DFT results

Mg3ZnO4 [R-3m], (11-20) surface, 6.0 Å film; SevenNet-0 (machine-learned potential); E_surf: 1.9 J/m²
intermetallic Li₂PdAl [No. 216], (1 1 0) facet, 4.3 Å film; r2SCAN (remark: doubtful: it includes the strain energy of another functional's geometry); E_surf: 0.9 J/m²
WSSe [R3m], sheet, 4 layers; WC; calculated band gap: 0.2 eV [experimental value: WSSe (R3m): optical gap = 1.84 eV (film, 1 layer, photoluminescence band centre)]
4H-Ag [P63/mmc], (0001) surface, 11.7 Å film; LDA; DOS within ~0.2 eV of E_F: 0.283 states/eV per atom